Crystal & Space group & System & measured & Method & Remark & Highest optical phonon frequency at Γ [cm⁻¹] \\
\hline
AlLuO₃ & #155 & - & - & MACE-MPA-0 (machine-learned potential) & without LO-TO splitting & 667 \\
Rh₂Th & #194 & under an applied pressure of 3 GPa & - & GGA-PBEsol & without LO-TO splitting & 162 \\
Mg2ZnO3 & P-3m1 & - & - & GGA-PBE & without LO-TO splitting & 600 \\
SrCaHf2O6 & Fm-3m & - & - & MACE-MPA-0 (machine-learned potential) & without LO-TO splitting & 853 \\
FeSr₂H₆ & #225 & - & - & r²SCAN & without LO-TO splitting & 1657 \\
InScLa₂O₆ & #225 & - & - & SevenNet-l3i5 (machine-learned potential) & without LO-TO splitting & 781 \\
WSe3 & P4/nmm & - & - & rev-vdW-DF2 & without LO-TO splitting & 328 \\
Li2SnMoO6 & R-3 & -3% biaxial strain in the (0001) plane & - & LDA & without LO-TO splitting & 865 \\
Hg₂SSe & #186 & - & - & GGA-PBEsol & without LO-TO splitting & 256 \\
PdTiSi₂ & #47 & - & - & PET-OMat-S (machine-learned potential) & without LO-TO splitting & 345 \\
HfSi₅Ge₆ & #8 & - & - & SevenNet-l3i5 (machine-learned potential) & without LO-TO splitting & 397 \\
hcp Li & P63/mmc & - & - & LDA & without LO-TO splitting & 348 \\
CuZn2AlSe4 & I-42m & - & - & PET-OMat-S (machine-learned potential) & without LO-TO splitting & 336 \\
TiBi₂PbO₆ & #146 & under biaxial strain of -1% in the (0001) plane & - & GGA-PBEsol & without LO-TO splitting & 612 \\
Nb2CIn MAX phase & P63/mmc & - & - & SevenNet-0 (machine-learned potential) & without LO-TO splitting & 586 \\
CaHgSb & P-62m & - & - & MACE-MPA-0 (machine-learned potential) & without LO-TO splitting & 138 \\
In₂TlLiC₂ & #187 & - & - & PET-MAD-S 1.6 (machine-learned potential) & without LO-TO splitting & 1454 \\
Ni₇Fe & #65 & - & - & PET-OMat-S (machine-learned potential) & without LO-TO splitting & 294 \\
InScN₂ & #5 & - & - & PET-OMAD-S (machine-learned potential) & without LO-TO splitting & 577 \\
HfHg₂Se₄ & #82 & - & - & RPBE & without LO-TO splitting & 213 \\
Al₅In₃P₈ & #156 & - & - & PET-MAD-S 1.6 (machine-learned potential) & without LO-TO splitting & 467 \\
Ga₂Zn₃O₆ & #160 & - & - & MACE-MPA-0 (machine-learned potential) & without LO-TO splitting & 614 \\
tetragonal SiS₂ & #122 & under biaxial strain of +0.75% in the (001) plane & unstrained SiS2 (bulk chain structure of edge-sharing tetrahedra, Ibam): highest zone-centre phonon 630 cm⁻¹ (Raman) & PBE+D3(BJ) & without LO-TO splitting & 549 \\
HgCdSTe & #25 & - & - & PET-OMAD-S (machine-learned potential) & without LO-TO splitting & 238 \\